Simulation summary

Experiment gives TiO2 (I41/amd) a smallest direct gap of 3.98 eV (anatase, experiment quoted from earlier work). With DFT-HSE06, we obtain for anatase (TiO2) a calculated Eg^dir of 3.989 eV.

With DFT-r2SCAN, we obtain for Ta2Nb2CN [P3m1] (+2% biaxial strain in the (11-20) plane) (remark: without LO-TO splitting) an ω_max(Γ) of 638 cm-1.

Calculations on ZrTiN2O [#42] with MACE-MPA-0 (machine-learned potential) yield an energy relative to the composition-weighted average of Zr2N2O and Ti2N2O in their I4/mmm forms of 28.67 meV/atom.

In experiments on CuSe2 (Pnnm), the volume is 19.43 Å³/atom (diffraction). Calculations on CuSe2 [#194] with rev-vdW-DF2 yield a volume per atom of 21.4 A^3/atom.

Calculations on Ti2SSeTe2 [#6] with rSCAN (remark: doubtful: it includes the strain energy of another functional's geometry) yield a formation energy per atom of -1.13 eV atom⁻¹.

Calculations on W2SnS3Se3 [#8] with HSE06+D3(BJ) (remark: doubtful) yield an electron band mass of 0.52 m0.

Calculations on Ca3MgPSbI2 [#6] with DFT-r2SCAN yield an electron band mass of 0.44 m0.

With DFT-r2SCAN, we obtain for NaTbO2 [#141] ((001) biaxial strain, ε∥ = +1%, ε⊥ = 0) a calculated bandgap of 1.30 eV.

With PET-OMAD-S (machine-learned potential), we obtain for MgSn2 [#166] (remark: without LO-TO splitting) an ω_max(Γ) of 205 cm-1.

Calculations on MgPt2Al [#123] with BEEF-vdW yield a lowest q = 0 optical phonon frequency ν_opt (minus sign if imaginary) of 74.52 cm-1.

Calculations on CoPdGe4 [#166] ((0001) biaxial strain, ε∥ = -3%, ε⊥ = 0) with MGGAC yield a calculated bandgap of 0.00 eV.

Calculations on Hf2ZrPb3 [#65] with DFT (LDA) yield a calculated bandgap of 0.00 eV.

Calculations on Pt3Se4Te2 [#164] with DFT-HSE06 yield a calculated bandgap of 0.00 eV.

Measurements on MoSi2 (I4/mmm) find a volume of 13.42 Å³/atom (diffraction). Calculations on MoSi2 [#63] with DFT-r2SCAN yield a volume per atom of 13.6 A^3/atom.

With B3PW91, we obtain for Na4InI5 [#71] (fixed Na4AgI5 cell) a calculated bandgap of 3.16 eV.

In experiments on unstrained BaO (Fm-3m), the highest zone-centre phonon is 146 cm⁻¹ (infrared TO mode). With DFT-PBEsol, we obtain for NaCl-type BaO (uniaxial strain ∥ [001]: +1.6%) (remark: without LO-TO splitting) an ω_max(Γ) of 97 cm-1.

With PET-OMAD-S (machine-learned potential), we obtain for Ti2Sn [#139] ([001]–[100] shear strain: +2.4%) a lowest q = 0 optical phonon frequency ν_opt (minus sign if imaginary) of 184.8 cm-1.

Calculations on SrO2 [Cmcm] with PBE0-1/3 yield a calculated bandgap of 6.12 eV.

With HSE06+D3(BJ), we obtain for 3R-NbS2 ([11-20]–[1-100] shear strain: +1.5%) a DOS within ~0.2 eV of EF of 0.698 states/eV per atom, a mean magnitude of the group velocity on the Fermi surface of 3.000 10⁵ m/s, an energy relative to the unstrained structure of 0.855 meV/atom and a stress in shear of 1.038 GPa.

Calculations on Ba2Al3InO8 [#143] with HISS+SOC yield a calculated bandgap of 5.35 eV.

Calculations on Rb2TlI3 [#71] with DFT-r2SCAN (remark: doubtful) yield a mh* (harmonic average over directions) of 1.139 m0.

Calculations on NaO3 [#4] (uniaxial strain ∥ [001]: -0.5%) with vdW-DF-C09 yield a DOS within ~0.2 eV of EF of 1.130 states/eV per atom, an energy relative to the unstrained structure of -0.015 meV/atom and an axial stress under uniaxial loading (tensile positive) of -0.031 GPa.

In the lab, unstrained ZnTe (zinc blende, F-43m) shows a highest zone-centre phonon of 177 cm⁻¹ (single crystal, 300 K, off-resonance Raman). With BEEF-vdW, we obtain for ZnTe [#181] (+2.4% biaxial strain parallel to (11-20)) (remark: without LO-TO splitting) an ω_max(Γ) of 170 cm-1.

With HSEsol, we obtain for AlPd2Ga [#63] a calculated bandgap of 0.00 eV.

Calculations on CdMg2SO2 [#8] with DFT-r2SCAN yield a ρ of 3.931 g/cc, an avg. NN distance rNN of 2.082 Å, a lattice parameter along the a axis of 18.30 Å, a unit-cell edge length b of 3.577 Å, a c of 5.997 Å and an interaxial angle β in the conventional cell of 104.3 degrees.

Calculations on Hf2InN [R3m] with DFT-HSE06 (remark: doubtful: it includes the strain energy of another functional's geometry) yield an energy relative to the P63/mmc phase of 17.67 meV/atom.

With PET-OMat-S (machine-learned potential), we obtain for Ag2InGaTe4 [#121] a shear modulus (VRH average) of 14.26 GPa, a Young's modulus E in the Hill approximation of 37.96 GPa, a C11 of 48.69 GPa, a C12 of 32.49 GPa, a C13 of 31.27 GPa and a C33 of 50.36 GPa.

Calculations on PbMg2H6 [P4/mmm] with DFT-r2SCAN (remark: doubtful) yield a mh* (harmonic average over directions) of 1.037 m0.

Calculations on ZrTaFe2 [#123] (fixed ZrTaRu2 cell) with DFT-HSE06 yield a calculated bandgap of 0.00 eV.

With DFT-PBEsol, we obtain for LaZnGe [#187] a volume per atom of 22.4 A^3/atom.

Calculations on Ti2AgPdGa2 [#187] (at a pressure of 12 GPa) with DFT-PBEsol (remark: without LO-TO splitting) yield an ω_max(Γ) of 315 cm-1.

Calculations on Mg5SSeTe3 [#160] (uniaxial strain ∥ [0001]: -1.6%) with PET-MAD-S 1.6+D3(BJ) (machine-learned potential) yield a volume per atom of 29.0 A^3/atom.